DFT-LDA run on AlAs, -3.6% uniaxial strain along [110], other dimensions held finished: calculated E_g = 1.1 eV [experiment: unstrained AlAs (F-43m): band gap = 2.13 eV (indirect)]
HSE06 hybrid DFT run on marcasite-type RuAs₂ (#58) finished: calculated E_g = 1.1 eV [experiment: band gap = 0.8 eV (powder, 300 K, optical reflectance)]
DFT (PBEsol) run on InGa3N4 (I-42m) finished: calculated E_g = 1.0 eV [experiment: In0.25Ga0.75N (alloy, wurtzite, P63mc): band gap = 2.71 eV (film, spectroscopic ellipsometry)]
HSE06 hybrid DFT run on AlN finished: calculated E_g = 5.5 eV [experiment: band gap = 6.02 eV]
rSCAN run on cubic ordered In₀.₂₅Al₀.₇₅P (#215) finished: calculated E_g = 2.0 eV
DFT-LDA run on rhombohedral Al4C3 (R-3m), +2.25% uniaxial strain along [0001], other dimensions held finished: calculated E_g = 1.3 eV [experiment: unstrained Al4C3 (R-3m): band gap = 2.0 eV (approximate value)]
HSE06@PBE run on normal spinel MgAl₂O₄ finished: calculated E_g = 7.1 eV
GW (G0W0@PBE) run on MgO (Fm-3m) finished: calculated E_g = 7.2 eV [experiment: band gap = 7.8 eV (rock-salt, approximate)]